First-principles data

Formula & Symmetry & System & Functional & Remark & Result & experiment \\
\hline
Ca$_2$LiSbO & P4/mmm & - & MACE-MPA-0 (machine-learned potential) & - & Hill shear modulus 44.93 GPa; Young's modulus (Voigt–Reuss–Hill average) 106.8 GPa; elastic constant C$_{11}$ 110.0 GPa; elastic constant C$_{12}$ 33.65 GPa; elastic constant C$_{13}$ 34.28 GPa; elastic constant C$_{33}$ 91.71 GPa & - \\
ordered NiGa$_{0.5}$Al$_{0.5}$ & P4/mmm & - & PET-OMAD-S (machine-learned potential) & - & Hill shear modulus 44.62 GPa; Young's modulus (Voigt–Reuss–Hill average) 122.1 GPa; elastic constant C$_{11}$ 168.8 GPa; elastic constant C$_{12}$ 148.6 GPa; elastic constant C$_{13}$ 145.9 GPa; elastic constant C$_{33}$ 174.5 GPa & - \\
Pb$_3$MgS$_2$Se$_2$ & Pmm2 & - & PET-OMAD-S (machine-learned potential) & - & Hill shear modulus 26.05 GPa; Young's modulus (Voigt–Reuss–Hill average) 67.25 GPa; Poisson's ratio from the Hill-averaged bulk and shear moduli 0.291; polycrystalline P-wave velocity 3.512 km s⁻¹; transverse wave speed c$_T$ in a polycrystalline solid 1.908 km s⁻¹; Debye temperature from elastic wave velocities 216.2 K & - \\
Au$_2$PtTi & Cmcm & - & EAM (force field) & - & Hill shear modulus 28.83 GPa; Young's modulus (Voigt–Reuss–Hill average) 81.56 GPa; Poisson's ratio from the Hill-averaged bulk and shear moduli 0.414; polycrystalline P-wave velocity 3.546 km s⁻¹; transverse wave speed c$_T$ in a polycrystalline solid 1.356 km s⁻¹; Debye temperature from elastic wave velocities 178.6 K & - \\
CuPtAg & P4/nmm & - & EAM (force field) & doubtful: it relaxed to a cell whose proportions differ from the given one's by over 8% & Hill shear modulus 46.65 GPa; Young's modulus (Voigt–Reuss–Hill average) 126.1 GPa; elastic constant C$_{11}$ 248.8 GPa; elastic constant C$_{12}$ 93.75 GPa; elastic constant C$_{13}$ 116.8 GPa; elastic constant C$_{33}$ 153.6 GPa & - \\
cubic NiP$_2$ & - & - & PET-OMAD-S (machine-learned potential) & - & Hill shear modulus 83.81 GPa; Young's modulus (Voigt–Reuss–Hill average) 215.1 GPa; elastic constant C$_{11}$ 315.8 GPa; elastic constant C$_{12}$ 90.01 GPa; elastic constant C$_{44}$ 68.56 GPa; Poisson's ratio from the Hill-averaged bulk and shear moduli 0.283 & - \\
In$_2$BAs$_2$Sb & Imm2 & - & PBEsol & - & Hill shear modulus 35.85 GPa; Young's modulus (Voigt–Reuss–Hill average) 90.92 GPa; Poisson's ratio from the Hill-averaged bulk and shear moduli 0.268; Vickers hardness H$_V$ from an empirical formula 5.413 GPa; polycrystalline P-wave velocity 4.397 km s⁻¹; transverse wave speed c$_T$ in a polycrystalline solid 2.474 km s⁻¹ & - \\
Mg3HgS4 & P-43m & - & PBEsol & - & Hill shear modulus 17.43 GPa; Young's modulus (Voigt–Reuss–Hill average) 47.56 GPa; elastic constant C$_{11}$ 71.26 GPa; elastic constant C$_{12}$ 52.29 GPa; elastic constant C$_{44}$ 26.16 GPa & - \\
ZnGaTa$_4$C$_2$ & P-6m2 & - & PET-OMat-S (machine-learned potential) & - & Hill shear modulus 96.22 GPa; Young's modulus (Voigt–Reuss–Hill average) 243.1 GPa; elastic constant C$_{11}$ 306.9 GPa; elastic constant C$_{12}$ 110.7 GPa; elastic constant C$_{13}$ 116.5 GPa; elastic constant C$_{33}$ 246.8 GPa & - \\
PbSnCd$_2$As$_4$ & I-42m & - & PET-MAD-S 1.6 (machine-learned potential) & - & Hill shear modulus 21.61 GPa; Young's modulus (Voigt–Reuss–Hill average) 57.01 GPa; elastic constant C$_{11}$ 70.28 GPa; elastic constant C$_{12}$ 44.32 GPa; elastic constant C$_{13}$ 43.01 GPa; elastic constant C$_{33}$ 70.44 GPa & - \\
K$_2$NaOCl & P4/mbm & - & PBEsol & - & Hill shear modulus 15.61 GPa; Young's modulus (Voigt–Reuss–Hill average) 38.66 GPa; elastic constant C$_{11}$ 41.85 GPa; elastic constant C$_{12}$ 19.59 GPa; elastic constant C$_{13}$ 9.87 GPa & - \\
Cd5Hg2S6Se & Imm2 & - & PET-OMat-S (machine-learned potential) & - & Hill shear modulus 16.80 GPa; Young's modulus (Voigt–Reuss–Hill average) 45.37 GPa; Poisson's ratio from the Hill-averaged bulk and shear moduli 0.350; polycrystalline P-wave velocity 3.660 km s⁻¹; transverse wave speed c$_T$ in a polycrystalline solid 1.757 km s⁻¹; Debye temperature from elastic wave velocities 196.3 K & - \\
PbTe & P6$_3$/mmc & - & PBEsol & - & Hill shear modulus 20.62 GPa; Young's modulus (Voigt–Reuss–Hill average) 53.32 GPa; elastic constant C$_{11}$ 55.04 GPa; elastic constant C$_{12}$ 30.26 GPa; elastic constant C$_{13}$ 36.80 GPa; elastic constant C$_{33}$ 76.66 GPa & PbTe (Fm-3m): shear modulus 23.1 GPa, Young's modulus 58 GPa \\
ZnCo & Pm-3m & - & MACE-MPA-0 (machine-learned potential) & - & Hill shear modulus 52.88 GPa; Young's modulus (Voigt–Reuss–Hill average) 142.7 GPa; elastic constant C$_{11}$ 177.2 GPa; elastic constant C$_{12}$ 147.9 GPa; elastic constant C$_{44}$ 115.3 GPa; Poisson's ratio from the Hill-averaged bulk and shear moduli 0.349 & - \\
Pd9InSn2 & P-3m1 & - & PET-OMat-S (machine-learned potential) & - & Hill shear modulus 49.72 GPa; Young's modulus (Voigt–Reuss–Hill average) 133.7 GPa; ω$_{max}$(Γ) of the simulation cell 188.6 cm⁻¹; Pd$_3$Sn–Pd$_3$In mixing energy (Pm-3m endmembers as reference) -6.110 meV atom⁻¹; Poisson's ratio from the Hill-averaged bulk and shear moduli 0.344; polycrystalline P-wave velocity 4.359 km s⁻¹ & - \\
Cu$_2$LiSi & Fm-3m & at 5 GPa & PET-OMAD-S (machine-learned potential) & - & Hill shear modulus 57.52 GPa; Young's modulus (Voigt–Reuss–Hill average) 150.4 GPa; elastic constant C$_{11}$ 158.4 GPa; elastic constant C$_{12}$ 116.3 GPa; elastic constant C$_{44}$ 109.6 GPa; Poisson's ratio from the Hill-averaged bulk and shear moduli 0.308 & - \\
ordered Ga$_{0.75}$Al$_{0.25}$P$_{0.5}$As$_{0.5}$ & Cmm2 & - & PET-OMAD-S (machine-learned potential) & - & Hill shear modulus 39.99 GPa; Young's modulus (Voigt–Reuss–Hill average) 101.3 GPa; Poisson's ratio from the Hill-averaged bulk and shear moduli 0.267; Vickers hardness H$_V$ from an empirical formula 6.038 GPa; polycrystalline P-wave velocity 5.389 km s⁻¹; transverse wave speed c$_T$ in a polycrystalline solid 3.037 km s⁻¹ & - \\
ordered CdS$_{0.6}$Se$_{0.2}$Te$_{0.2}$ & R3m & - & Stillinger-Weber (force field) & - & Hill shear modulus 32.39 GPa; Young's modulus (Voigt–Reuss–Hill average) 81.30 GPa; elastic constant C$_{11}$ 99.95 GPa; elastic constant C$_{12}$ 33.71 GPa; elastic constant C$_{13}$ 31.11 GPa; elastic constant C$_{33}$ 106.3 GPa & - \\
GaNi$_2$Mg & P4/mmm & - & PET-OMat-S (machine-learned potential) & - & Hill shear modulus 44.91 GPa; Young's modulus (Voigt–Reuss–Hill average) 120.1 GPa; elastic constant C$_{11}$ 193.7 GPa; elastic constant C$_{12}$ 57.85 GPa; elastic constant C$_{13}$ 117.0 GPa; elastic constant C$_{33}$ 135.9 GPa & - \\
InScSSe & R3m & - & PBEsol & - & Hill shear modulus 24.99 GPa; Young's modulus (Voigt–Reuss–Hill average) 63.21 GPa; elastic constant C$_{11}$ 80.95 GPa; elastic constant C$_{12}$ 23.75 GPa; elastic constant C$_{13}$ 24.70 GPa; elastic constant C$_{33}$ 95.61 GPa & - \\
CaBa$_2$Te$_3$ & P-3m1 & - & PET-OMAD-S (machine-learned potential) & - & Hill shear modulus 19.88 GPa; Young's modulus (Voigt–Reuss–Hill average) 49.82 GPa; elastic constant C$_{11}$ 56.52 GPa; elastic constant C$_{12}$ 19.74 GPa; elastic constant C$_{13}$ 23.58 GPa; elastic constant C$_{33}$ 55.58 GPa & - \\
Zn6SnO8 & Fm-3m & - & SevenNet-l3i5 (machine-learned potential) & - & Hill shear modulus 48.97 GPa; Young's modulus (Voigt–Reuss–Hill average) 131.5 GPa; elastic constant C$_{11}$ 181.1 GPa; elastic constant C$_{12}$ 117.7 GPa; elastic constant C$_{44}$ 65.53 GPa; Poisson's ratio from the Hill-averaged bulk and shear moduli 0.342 & - \\
PbSnCd$_2$PAs$_3$ & P1 & - & LDA & - & Hill shear modulus 26.45 GPa; Young's modulus (Voigt–Reuss–Hill average) 68.96 GPa; Poisson's ratio from the Hill-averaged bulk and shear moduli 0.304; polycrystalline P-wave velocity 3.887 km s⁻¹; transverse wave speed c$_T$ in a polycrystalline solid 2.064 km s⁻¹; Debye temperature from elastic wave velocities 229.0 K & - \\
K$_2$SbBr$_5$ & C2 & - & MACE-MPA-0 (machine-learned potential) & - & Hill shear modulus 2.96 GPa; Young's modulus (Voigt–Reuss–Hill average) 7.98 GPa; Poisson's ratio from the Hill-averaged bulk and shear moduli 0.350; polycrystalline P-wave velocity 2.159 km s⁻¹; transverse wave speed c$_T$ in a polycrystalline solid 1.036 km s⁻¹; Debye temperature from elastic wave velocities 97.36 K & - \\